When tetragonal ordered Sc0.5Al0.5N [P4/nmm, #129] (ε_biax = +2.4% in the (001) plane) is calculated with r2SCAN meta-GGA, the volume is 10 Å³/atom.
Measurements on ZnO (P63mc) find a volume of 11.90 Å³/atom (293 K, diffraction). We ran DFT (PBEsol) on B3 zinc oxide and found that its volume is 12 Å³/atom.
When tetragonal Rh-Ag-Cu compound RhAgCu2 [P4/mmm, #123] is calculated with AM05, the volume is 13 Å³/atom.
Measurements on unstrained TiN (Fm-3m) find a volume of 9.51 Å³/atom (diffraction). We ran DFT (PBE) on rock-salt titanium nitride (uniaxial strain ε = +3.6% along [001]) and found that its volume is 10 Å³/atom.
When Ni3N [P6322] is calculated with DFT (PBEsol), the volume is 9 Å³/atom.
When tetragonal indium gallium aluminum nitride (InGaAl2N4) [P-42m, #111] is calculated with DFT (PBEsol), the volume is 12 Å³/atom.
When rhombohedral hafnium vanadium tungsten carbide (HfVWC2) [R3m, #160] is calculated with DFT (PBEsol), the volume is 12 Å³/atom.
When hexagonal potassium tin phosphide (KSnP) [P63/mmc, #194] is calculated with r2SCAN meta-GGA, the volume is 32 Å³/atom.
When SrCd2As2 [P-3m1] is calculated with DFT-LDA, the volume is 24 Å³/atom.
When monoclinic Co-Al compound CoAl5 [P2/m, #10] is calculated with MACE-MPA-0 (machine-learned potential), the volume is 15 Å³/atom.
When γ-TiAl [P4/mmm] (-1% uniaxial strain along [110]) is calculated with PET-OMat-S (machine-learned potential), the volume is 16 Å³/atom.
Measurements on BP (F-43m) find a volume of 11.77 Å³/atom (diffraction). We ran DFT (PBEsol) on cubic boron phosphide and found that its volume is 12 Å³/atom.
As measured, AlLiSi (F-43m) at ambient pressure has a volume of 17.38 Å³/atom (diffraction). We ran DFT (PBEsol) on half-Heusler AlLiSi (under an applied pressure of 5 GPa) and found that its volume is 16 Å³/atom.
Measurements on Sn2Ni3S2 (R-3m) find a volume of 16.19 Å³/atom (diffraction). We ran DFT (PBEsol) on shandite Sn2Ni3S2 and found that its volume is 16 Å³/atom.
As measured, unstrained Ag (Fm-3m) has a volume of 17.05 Å³/atom (293 K, diffraction). When 3C-silver (ε_biax = +0.75% in the (001) plane) is calculated with CHGNet 0.3.0 (machine-learned potential), the volume is 18 Å³/atom.
When tetragonal Rh-Cu-Ag compound RhCuAg2 [P4/mmm, #123] is calculated with PET-OMat-S (machine-learned potential), the volume is 15 Å³/atom.